First-principles data

HSE06@PBE run on AgLa3GeS7 [P63], -2% biaxial strain in the (0001) plane finished: computed lowest direct band-gap energy E_dir = 3.347 eV [experiment: unstrained AgLa3GeS7 (hexagonal, P63): band gap = 2.5 eV]
PET-OMAD-S+D3(BJ) (machine-learned potential) run on HfZrSn2S8 [Pm], +2% biaxial strain in the (001) plane finished: volume = 21 Å³/atom
PBE+D3 run on ordered Sn0.5Ge0.5Se2 [P-3m1] finished: volume = 25 Å³/atom
PBEsol run on NiPdPtCo [Pm], -0.5% biaxial strain in the (001) plane finished: distance from Ni to its farthest first-shell neighbor = 2.720 Å, (001) out-of-plane strain = 0.601 %
GW (G0W0@PBE) run on ordered AlTe0.5Se0.5 [P-6m2], +4.5% shear strain between [11-20] and [0001] finished: computed lowest direct band-gap energy E_dir = 2.158 eV
rigid-ion Morse (force field) run on SnO2 [I4/m], -0.8% uniaxial strain along [001] finished: volume = 15 Å³/atom [experiment: unstrained SnO2 (P42/mnm): volume = 11.92 Å³/atom (diffraction)]
PBE run on TiSiN2O [P21] (remark: doubtful) finished: directional harmonic mean hole mass ⟨1/mh*⟩⁻¹ = 2.388 m₀
PBEsol run on ordered Sn0.2Si0.8C [P3m1], +4.5% uniaxial strain along [11-20], other dimensions held finished: me* = 0.44 m₀
r2SCAN run on ordered Sn1.5Si0.5C [Cm] finished: volume = 19 Å³/atom
r2SCAN run on NiCoAs2 [P-3m1], -2.4% uniaxial strain along [11-20] finished: computed band gap = 0.0 eV
HSE06@PBE run on thortveitite-type Y2Si2O7, +1.6% uniaxial strain along [001] finished: computed band gap = 6.6 eV
PBE+U run on Zn10CdGd [Imma] finished: maximum atom-resolved spin moment = 6.950 Bohr magnetons
PBEsol run on TiO2 [Fd-3m] finished: bulk modulus = 96 GPa [experiment: TiO2 (rutile, P42/mnm): bulk modulus = 206 GPa]
PBE0@PBE run on ordered PbS0.5Se0.5, nanosheet, -1.5% biaxial strain in its plane (remark: doubtful) finished: valence band maximum below the vacuum level = 4.7 eV
LDA run on wurtzite GaP [P63mc] finished: lowest optical-branch frequency at the BZ center (negative for an imaginary mode) = 73.27 cm^-1
PBEsol run on In4Y3N7 [C2/m], on the lattice of Y3Sc4N7 (remark: doubtful) finished: directional harmonic mean hole mass ⟨1/mh*⟩⁻¹ = 0.605 m₀